DFT results

When the (100) surface of CoNi2Si6 (I4/mmm) (3.8 Å film) is calculated with PBEsol, the surface energy γ is 1.66 J/m².

When neutral Al_Cu (site 1 of 3) in η2-AlCu (C2/m, monoclinic) (aluminum-rich, 30 atoms/cell) is calculated with r²SCAN, the energy of formation is 0.48 eV.

We ran PBE on 4H-gold and found that its density of states N(E) averaged over approximately EF ± 0.2 eV is 0.300 states/eV per atom and its average Fermi velocity is 12.99 10⁵ m/s.

When perovskite potassium trifluoromagnesate is calculated with PBE+D3, the volume per atom is 13.2 Å³ per atom. When KMgF3 (Pm-3m) is measured, the volume is 12.67 Å³/atom (diffraction).

We ran PET-OMat-S (machine-learned potential) on Fe5Rh2Pd3 (P4/mmm, tetragonal) and found that its bulk modulus B is 143 GPa.

When the (11-20) CuPt-ordered Ga2PAs surface (film thickness 7.8 Å) is calculated with PBE0@PBE, the calculated energy gap is 2.38 eV. Experiment gives bulk Ga2PAs (alloy, F-43m) a band gap of 2.0 eV (300 K).

When Pt (Fm-3m) is calculated with LAK, the density of states N(E) averaged over approximately EF ± 0.4 eV is 1.524 states/eV per atom.

When ThNi2 (Fd-3m) is calculated with r²SCAN, the lattice parameter a is 7.275 angstrom.

When a 2D slab of MoPBr (R3m, rhombohedral) (1 ML) is calculated with PBE+D3(BJ), the average distance from each atom to its closest neighbor is 2.509 angstrom, the vertical distance between the top and bottom atoms is 3.442 angstrom and the lattice parameter a is 3.215 angstrom.

When Ru2Ni3Si10 (Immm, orthorhombic) is calculated with PET-OMat-S (machine-learned potential), the bulk modulus B is 155 GPa.

We ran PW91 on In2GaP3 (P3m1) and found that its calculated largest energy gap near the Fermi level is 0.417 eV and its calculated E_LUMO − E_HOMO is 0.417 eV.

When MgCdZnO3 (P3m1, trigonal) is calculated with r²SCAN (remark: doubtful), the hole effective mass mh* harmonically averaged over directions is 1.129 m_0.

We ran PBEsol on neutral V_As (site 1 of 3) in In5GaAs3Sb3 (Pm, monoclinic) (supercell size: 24 atoms, reference: pure elements) and found that its energy of formation is 1.95 eV.

We ran LDA on a sheet of SnGeS4 (I41/a) (2 layers) and found that its ionization potential is 5.91 eV.

We ran PBEsol0 on Al2AsSb (P3m1, trigonal) and found that its calculated largest energy gap near the Fermi level is 1.761 eV and its calculated E_LUMO − E_HOMO is 1.761 eV.

We ran PBEsol on neutral Cu_i in Al5InGa2P6As2 (P1, triclinic) (supercell size: 32 atoms, reference: pure elements) and found that its energy of formation is 1.65 eV.

When neutral Co_Fe (next to 8 Co and 4 Ni) in Fe2Co3Ni3 (P4mm, tetragonal) (supercell of 32 atoms) is calculated with PBEsol, the density of states N(E) averaged over approximately EF ± 0.4 eV is 0.954 states/eV per atom, the spin polarization near EF is -47.86 %, the total magnetic moment per cell is 46.45 μ_B and the highest spin moment of any atom is 2.692 μ_B.

When the (110) surface of W6C5 (C2/m) (13.1 Å film) is calculated with MACE-MPA-0 (machine-learned potential), the surface energy γ is 2.53 J/m².

When Al_Ge in tungsten digermanide (I4/mmm, tetragonal) (site fraction 1/18) is calculated with r²SCAN, the density of states N(E) averaged over approximately EF ± 0.4 eV is 0.241 states/eV per atom.

We ran PBE+D3(BJ) on a 2D slab of InSbSe3 (R3m, rhombohedral) (1 ML) and found that its effective mass of electrons is 0.14 m_0.

When a 2D slab of Zr2WTiSe8 (P2/m, monoclinic) (layer count 2) is calculated with rev-vdW-DF2, the density of states N(E) averaged over approximately EF ± 0.2 eV is 0.539 states/eV per atom.

When CdZnTe2 (P3m1, trigonal) (+1.5% biaxial strain in the (0001) plane) is calculated with PBEsol, the lattice parameter a is 4.476 angstrom and the length of lattice vector c is 7.271 angstrom.

We ran PBEsol on the (110) surface of LiSi2N3 (Cmc21) (13.8 Å film) (remark: doubtful: it includes the strain energy of another functional's geometry) and found that its surface energy γ is 1.77 J/m².

We ran PBEsol on half-Heusler TiNiSi and found that its effective mass of electrons is 0.89 m_0.

We ran r²SCAN on Cl_Te in Hg4TeS3 (P-43m, cubic) (site fraction 1/4) and found that its lattice parameter a is 6.087 angstrom, its average nearest-neighbor distance at the 4-coordinate dopant site is 2.875 angstrom and its relative change in mean atomic volume is -0.275 %.

When Ti4SSe7 (Pm, monoclinic) is calculated with GFN1-xTB (tight binding), the density of states N(E) averaged over approximately EF ± 0.4 eV is 0.841 states/eV per atom.

We ran PBEsol on Li9Bi2Sb (Immm, orthorhombic) and found that its ρ is 4.650 g cm⁻³, its average distance from each atom to its closest neighbor is 2.834 angstrom, its lattice parameter a is 4.665 angstrom, its unit-cell parameter b is 6.589 angstrom, its length of lattice vector c is 13.99 angstrom and its mean interatomic distance between antimony and its 8 nearest neighbouring atoms is 2.824 angstrom.

We ran PBE on neutral Mg_Cd in Mg2CdZnO4 (P4/mmm, tetragonal) (supercell size: 32 atoms, reference: pure elements) and found that its energy of formation is -4.40 eV.

When MnFeNi (P3m1, trigonal) is calculated with SevenNet-l3i5 (machine-learned potential), the heat of formation is -0.01 eV per atom.

We ran LDA on Sb_Zr in zirconium(IV) silicate (Imm2, orthorhombic) (ε_biaxial = -1.5%, strain plane (110) in the ordered-cell basis, Sb doping level 12.5%) and found that its calculated largest energy gap near the Fermi level is 2.743 eV and its calculated E_LUMO − E_HOMO is 0.544 eV. As measured, undoped ZrSiO4 (I41/amd) has a band gap of 7.1 eV (estimate from synchrotron-excited luminescence spectra).

When Fe4Ni (Fmmm, orthorhombic) is calculated with PBE, the heat of formation is 0.00 eV per atom.

We ran HSE06@PBE on NaKCl2 (R-3m, rhombohedral) and found that its calculated direct gap Eg,dir is 6.234 eV.